Calculated properties

When InS (indium sulfide) in Pnnm, no. 58 is calculated with PBEsol (remark: doubtful: it relaxed to a cell whose proportions differ from the given one's by over 8%), the atomic volume is 22.9 A^3/atom. Experiment gives InS (Pnnm) a volume of 23.29 Å³/atom (diffraction).
When intermetallic YGa₃ in Pm3̄m, no. 221 is calculated with HSE06, the atomic volume is 19.4 A^3/atom.
When Sb₄Te₃ in R3̄m, no. 166 is calculated with LDA, the atomic volume is 30.3 A^3/atom.
When Ba₂PbS₃ (barium lead sulfide) in P3̄m1, no. 164 is calculated with PBEsol+D3(BJ), the atomic volume is 28.9 A^3/atom.
We ran r2SCAN on Li₂AgAsSeS₃ in Cm, no. 8 and found that its atomic volume is 21.8 A^3/atom.
We ran PET-MAD-S 1.6+D3(BJ) (machine-learned potential) on C5H3At2N in Fmm2 and found that its atomic volume is 16.6 A^3/atom.
We ran PBEsol on Sr₃WO₆ (strontium tungsten oxide) in Fm3̄m, no. 225 (under an applied pressure of 3 GPa) and found that its atomic volume is 14.9 A^3/atom.
We ran r2SCAN-L on AlSb (aluminum antimonide) in Cmcm, no. 63 (remark: doubtful: it relaxed to a cell whose proportions differ from the given one's by over 8%) and found that its atomic volume is 24.8 A^3/atom. Experimentally, AlSb (F-43m) has a volume of 28.86 Å³/atom (diffraction).
When MnCo₂Ge (manganese cobalt germanide) in Fm3̄m, no. 225 (+1% equibiaxial strain in (111)) is calculated with PBEsol, the atomic volume is 11.5 A^3/atom.
We ran MS-B86bl on Mg₂CuGaSe₄ (magnesium copper gallium selenide) in I4̄, no. 82 (under an applied pressure of 2 GPa) and found that its atomic volume is 23.7 A^3/atom.
When Mg₂PbZnS₄ (magnesium lead zinc sulfide) in Pm, no. 6 is calculated with r2SCAN, the atomic volume is 23.7 A^3/atom.
When Bi4SnSe4 in C2/m is calculated with PBEsol, the atomic volume is 31.0 A^3/atom.
We ran PET-OMAD-S (machine-learned potential) on Ti₂MoGe₂Si₄ in C222, no. 21 (+1.5% equibiaxial strain in (100)) and found that its atomic volume is 14.4 A^3/atom.
When intermetallic Ti₈Ir₃Ag in P4/mmm, no. 123 is calculated with PET-OMat-S (machine-learned potential), the atomic volume is 16.0 A^3/atom.
When LiIn₂Se₃I in Cm, no. 8 is calculated with r2SCAN, the atomic volume is 30.5 A^3/atom.
We ran MACE-MPA-0 (machine-learned potential) on intermetallic Ta₁₁Cr in Cmmm, no. 65 (under an applied pressure of 4 GPa) and found that its atomic volume is 17.3 A^3/atom.
When Hg₆Se₄TeS in C222, no. 21 is calculated with PBEsol, the atomic volume is 29.3 A^3/atom.
When Cs2CdGeO4 in I-4 is calculated with PBEsol, the atomic volume is 19.2 A^3/atom.
When CaIn2Te4 in I422 is calculated with PBEsol, the atomic volume is 32.6 A^3/atom.
We ran PBEsol on CaAgAs in P63mc and found that its atomic volume is 21.3 A^3/atom. In experiments on CaAgAs (P-62m), the volume is 21.32 Å³/atom (diffraction).
When intermetallic PtCu in Pm3̄m, no. 221 is calculated with rSCAN, the atomic volume is 13.4 A^3/atom.
We ran PBEsol on HfMn₂As₂ (hafnium manganese arsenide) in I4/mmm, no. 139 and found that its atomic volume is 14.6 A^3/atom.
When Heusler FeCo₂Ga is calculated with PBEsol, the atomic volume is 11.2 A^3/atom. Experiment gives it a volume of 11.80 Å³/atom (diffraction).
When CaRh₃Ge₂ (calcium rhodium germanide) in P6/mmm, no. 191 is calculated with PBEsol, the atomic volume is 16.8 A^3/atom.
When Sc₂GeI₂ in R3̄m, no. 166 is calculated with rev-vdW-DF2, the atomic volume is 27.9 A^3/atom.
When intermetallic Ti₅Sn₃ in P6₃/mcm, no. 193 is calculated with r2SCAN, the atomic volume is 19.0 A^3/atom. As measured, Ti5Sn3 (P63/mcm) has a volume of 19.13 Å³/atom (diffraction).
We ran PBEsol on CdZn₂Se₃ (cadmium zinc selenide) in P3m1, no. 156 and found that its atomic volume is 24.3 A^3/atom.
We ran MACE-MPA-0 (machine-learned potential) on Rb₂CoF₆ (rubidium cobalt fluoride) in Fm3̄m, no. 225 (-2.4% axial strain in the [001] direction) and found that its atomic volume is 18.2 A^3/atom. When unstrained Rb2CoF6 (Fm-3m) is measured, the volume is 16.82 Å³/atom (diffraction).
When Co₂₁Ga₂B₆ (cobalt gallium boride) in Fm3̄m, no. 225 is calculated with MACE-MPA-0 (machine-learned potential), the atomic volume is 9.9 A^3/atom.
We ran r2SCAN on La₂TiZnAs₂O₂ in P4̄m2, no. 115 (+1.5% axial strain in the [100] direction) and found that its atomic volume is 19.4 A^3/atom.
When KLiCd₃O₄ (potassium lithium cadmium oxide) in Cm, no. 8 is calculated with r2SCAN, the atomic volume is 15.2 A^3/atom.
We ran r2SCAN on σ-Ta₂Al (+2.4% equibiaxial strain in (001)) and found that its atomic volume is 17.5 A^3/atom.